Computed values

Task: estimate the DFT-r2SCAN result for the (111) face of AuCu3-type YSn3 (space group Pm-3m).
Answer: work function 3.9 eV

Q: What does r²SCAN+rVV10 give for Mg4TeSe3 (space group P-43m)?
A: The bulk modulus is 47 GPa.

Task: estimate the DFT-r2SCAN result for the (103) face of Ni2CrSe4 (space group Cm).
Answer: surface energy 0.5 J/m²

Q: What does DFT-r2SCAN give for corundum-type Rh2O3?
A: The electronic permittivity by r2SCAN is 14.19.

Task: estimate the r²SCAN+rVV10 result for N3SO2F (space group Cc).
Answer: shear modulus 8 GPa and Young's modulus 20 GPa

Q: What does r²SCAN+rVV10 give for Bi4Si3O12 (space group I-43d)?
A: The shear modulus is 58 GPa and the Young's modulus is 137 GPa.

Task: estimate the DFT-r2SCAN result for SrAs2O6 (space group P-31m).
Answer: depth of the self-trapped electron's level 2.08 eV, electron self-trapping energy 0.39 eV and self-trapping energy of an electron on a metal or metalloid 0.39 eV

In the lab, ZnWO4 (P2/c) shows a thermal conductivity of 4.54 W/(m K) (along c, 300 K, steady-state longitudinal heat flow).
Task: estimate the Slack's formula on r²SCAN's elastic constants result for ZnWO4 (space group P2/c).
Answer: lattice thermal conductivity at 300 K by Slack's formula 3.2 W/(m K)